Simulation summary

PBEsol predicts that TiFeO3 [R3c] (remark: doubtful) has a mean density of states in a window of roughly ±0.2 eV centred on E_F of 0.466 states/eV per atom and a spin polarisation in the vicinity of the Fermi level of -100 %.
r2SCAN+D3(BJ)-ATM predicts that Mo4Se5Te3 [Pm] (-0.5% biaxial strain in the (001) plane) has a computed direct band gap of 1.081 eV.
PBEsol gives yttrium niobium oxide (YNbO4) [#65] (under 1.5 GPa pressure) a longest O bond length in the first coordination shell of 2.042 Å and a ΔV/V of -0.834 %.
PBEsol gives KCu3MnS4 [P-43m] (-0.75% biaxial strain in the (001) plane) a density of 3.743 g/cm³, an average nearest-neighbor distance of 2.297 Å, a shortest Mn–X distance (X in the first shell) of 2.157 Å, a longest Mn bond length in the first coordination shell of 2.157 Å and a strain perpendicular to the (001) plane of 1.291 %.
Measurements on TlInS2 (layered, C2/c) find a smallest direct gap of 2.58 eV (10 K, absorption and reflection spectroscopy). PBEsol gives TlInS2-II [#166] a computed direct band gap of 0.991 eV.
When Cu2O (Pn-3m) is measured, the shear modulus is 10.3 GPa (single crystal, ultrasonic), the Young's modulus is 30.12 GPa (cuprite), the C11 is 121 GPa (cuprite, simple cubic, quoted earlier experiment), the C12 is 108.6 GPa (cuprite, 293 K) and the C44 is 10.9 GPa (cubic). PBE+U predicts that Cu2O [Pn-3m] has a Hill shear modulus of 5.24 GPa, an E_VRH of 15.44 GPa, a single-crystal elastic constant C11 of 106.2 GPa, a single-crystal elastic constant C12 of 94.52 GPa and a single-crystal elastic constant C44 of 4.85 GPa.
Experiment gives Ag (Fm-3m) a shear modulus of 28 GPa (fcc), a Young's modulus of 82.7 GPa (fcc), a C11 of 124 GPa (single crystal, 300 K), a C12 of 97.3 GPa (0 K, adiabatic), a C44 of 46 GPa (cubic, single crystal, 298 K) and a Poisson's ratio of 0.37 (fcc). EAM (force field) predicts that Ag has a Hill shear modulus of 29.83 GPa, an E_VRH of 81.68 GPa, a single-crystal elastic constant C11 of 124.7 GPa, a single-crystal elastic constant C12 of 93.77 GPa, a single-crystal elastic constant C44 of 46.22 GPa and a ν_VRH of 0.369.
When unstrained LiInTe2 (chalcopyrite, I-42d) is measured, a = 6.418, c = 12.498 Å. When unstrained LiInTe2 (tetragonal, I-42d) is measured, the density is 4.87 g/cm³. PBE gives chalcopyrite LiInTe2 ((001) plane strained biaxially by +3%) a length of lattice vector a of 6.715 Å, a c lattice constant of 12.33 Å, a density of 4.505 g/cm³, an average nearest-neighbor distance of 2.827 Å, a shortest In–X distance (X in the first shell) of 2.836 Å and a longest In bond length in the first coordination shell of 2.836 Å.
HSE06@PBE predicts that tin cadmium oxide (SnCdO2) [#99] (under 1.5 GPa pressure) has a computed direct band gap of 1.417 eV.
PET-OMat-S (machine-learned potential) gives Fe2Co3Pd3 intermetallic [#99] a Hill shear modulus of 71.26 GPa, an E_VRH of 181.5 GPa, a single-crystal elastic constant C11 of 186.6 GPa, a single-crystal elastic constant C12 of 99.43 GPa, a single-crystal elastic constant C13 of 109.4 GPa and a single-crystal elastic constant C33 of 192.8 GPa.
LDA gives cobalt nickel boride (CoNi2B3) [#63] (remark: doubtful: it includes the strain energy of another functional's geometry) a total energy with respect to the Amm2-ordered phase of 0.868 meV atom⁻¹.
PBEsol gives Heusler MnRh2Sn [Fm-3m] a computed E_gap of 0.00 eV.
LDA gives CdSnS2 [P4mm] an average volume per atom of 22.4 A^3/atom.
PBE+D3(BJ) predicts that CuZn intermetallic [#166] has a mean density of states in a window of roughly ±0.2 eV centred on E_F of 0.273 states/eV per atom and a mean Fermi speed of 11.50 10⁵ m/s.
r²SCAN gives WNi2Al intermetallic [#225] a lowest zone-centre optic mode frequency (negative when imaginary) of 152.4 cm^-1.
rev-vdW-DF2 predicts that ScHO2 [#36] (under 4 GPa pressure) has a lowest zone-centre optic mode frequency (negative when imaginary) of 171.2 cm^-1.
PBE+D3(BJ) gives 2H-WSe2 ((0001) plane strained biaxially by +3%) a strain energy E_s of 24.17 meV atom⁻¹ and an avg. in-plane stress (+ = tension) of 6.253 GPa.
PBEsol gives MnFeAl2 intermetallic [#123] (-1% strain applied along the [100] axis) a mean density of states in a window of roughly ±0.2 eV centred on E_F of 0.802 states/eV per atom, a mean Fermi speed of 2.645 10⁵ m/s, a spin polarisation in the vicinity of the Fermi level of -60.16 %, a maximum spin magnetic moment on a single atom of 2.093 Bohr magnetons, a strain energy E_s of 0.785 meV atom⁻¹ and a σ_uniaxial (tensile > 0) of -1.788 GPa.
PBEsol predicts that L11 NiCu has a density of 9.423 g/cm³, an average nearest-neighbor distance of 2.472 Å, a length of lattice vector a of 2.472 Å, a c lattice constant of 12.21 Å and an average of the 12 shortest interatomic distances from the Ni site of 2.479 Å.
MACE-MPA-0 (machine-learned potential) predicts that MgSiAs2 [#156] has a compression modulus of 44 GPa.
PBE predicts that Au2NiAg intermetallic [#216] (remark: doubtful: the cell is unstable against strain in DFT) has a single-crystal elastic constant C11 of 117.1 GPa, a single-crystal elastic constant C12 of 142.4 GPa and a single-crystal elastic constant C44 of 58.42 GPa.
PBE+D3(BJ) gives ordered W0.5Mo0.5O2 [#187] (-0.5% strain applied along the [1-100] axis) a strain energy E_s of 0.423 meV atom⁻¹ and a σ_uniaxial (tensile > 0) of -2.249 GPa.
PBE predicts that lithium nickel vanadium oxide (LiNiVO4) [#63] has a maximum spin magnetic moment on a single atom of 1.545 Bohr magnetons.
PBEsol gives barium zirconium titanium oxide (Ba3ZrTi2O9) [#164] an enthalpy of formation of -3.27 eV/atom.